Compound	Symmetry	Case	Theory	Remark	Highest phonon wavenumber at q = 0 (without LO–TO splitting) [cm⁻¹]	observed
Cs2TlVSe4	I-42m	at 2 GPa	DFT (PBEsol)	without LO-TO splitting	388	-
ordered Si0.5Ge0.25Sn0.25	Cm	[010] axis strained uniaxially by -0.5%	PET-OMAD-S (machine-learned potential)	without LO-TO splitting	427	-
Cu2HgSiSe2Te2	Fmm2	-	r2SCAN meta-GGA	without LO-TO splitting	377	-
NbRhAl2	P4/mmm	-	r2SCAN meta-GGA	without LO-TO splitting	382	-
MoPd4	I4/m	under biaxial strain of +3% in the (001) plane	SevenNet-l3i5 (machine-learned potential)	without LO-TO splitting	183	-
Li2MgCdAs2	P-4m2	-	MACE-MPA-0 (machine-learned potential)	without LO-TO splitting	321	-
LiHfPtGa	F-43m	-	DFT (PBEsol)	without LO-TO splitting	396	-
wurtzite CdTe	P63mc	+0.5% uniaxial strain along [0001]	r2SCAN meta-GGA	without LO-TO splitting	141	unstrained CdTe (F-43m): highest zone-centre phonon 141 cm⁻¹ (Raman scattering)
SnGeSi	C2/m	-	r2SCAN meta-GGA	without LO-TO splitting	426	-
Ba3Zr2PbO9	P-3m1	under biaxial strain of -2.25% in the (0001) plane	DFT (PBEsol)	without LO-TO splitting	805	-
Mg2CdSn2Te5	R3m	on the lattice of Mg2CdZn2Te5	DFT (PBEsol)	without LO-TO splitting	334	-
MgCd2WO6	R3	fixed MgZn2WO6 cell	PET-OMat-S (machine-learned potential)	without LO-TO splitting	845	-
zinc-blende beryllium sulfide	F-43m	(001)-plane biaxial strain: +3%, cell clamped out of plane	r2SCAN meta-GGA	without LO-TO splitting	513	-
HgZnS2	Pna21	-1% biaxial strain in the (001) plane	DFT (PBEsol)	without LO-TO splitting	329	-
Ba2Ga3Si	P6/mmm	(11-20)-plane biaxial strain: -3%, cell clamped out of plane	DFT (PBEsol)	without LO-TO splitting	348	-
W2GeSi3	P4/mmm	-	DFT (PBEsol)	without LO-TO splitting	431	-
Sc5FeSe6	P-31m	fixed Sc5FeTe6 cell	DFT (PBEsol)	without LO-TO splitting	193	-
anticotunnite lithium sulfide	-	(100)-plane biaxial strain: -1.5%, cell clamped out of plane	r2SCAN meta-GGA	without LO-TO splitting	490	unstrained Li2S (Fm-3m): highest zone-centre phonon 373 cm⁻¹ (powder, Raman spectroscopy)
ordered Sc0.25In0.25Ga0.5N	P3m1	-	DFT (PBEsol)	without LO-TO splitting	677	-
PdSi2	Fm-3m	-	DFT-LDA	without LO-TO splitting	275	-
L10 VPt	-	under biaxial strain of -2% in the (001) plane	r2SCAN meta-GGA	without LO-TO splitting	236	-
BeSe	P42/mnm	+2% uniaxial strain along [001], other dimensions held	GFN1-xTB (tight binding)	without LO-TO splitting	595	BeSe (F-43m): highest zone-centre phonon 501 cm⁻¹ (film, Raman scattering)
Zn2ScNO2	Cmc21	fixed Zn2GaNO2 cell	HSE06 hybrid DFT	without LO-TO splitting	676	-
MgPtIn	I4mm	-	SevenNet-l3i5 (machine-learned potential)	without LO-TO splitting	262	-
NiAs-type niobium monosulfide	-	under biaxial strain of -1.5% in the (10-10) plane	HSE06 hybrid DFT	without LO-TO splitting	409	-
Cd3Se2Te	P3m1	under biaxial strain of +3% in the (0001) plane	DFT (PBEsol)	without LO-TO splitting	187	-
ZnBiP	I212121	-	DFT-LDA	without LO-TO splitting	339	-
MnCo2Ge	Fm-3m	at 2.5 GPa	HSE06 hybrid DFT	without LO-TO splitting	286	-
NbAgCo4	F-43m	-	optPBE-vdW	without LO-TO splitting	358	-
CsRbTe2	Pmc21	+2% biaxial strain in the (001) plane	PET-OMat-S+D3(BJ) (machine-learned potential)	without LO-TO splitting	156	-
orthorhombic TiPd martensite	-	-	DFT-LDA	without LO-TO splitting	254	-
HfSe2	R-3m	at 2 GPa	rev-vdW-DF2	without LO-TO splitting	218	-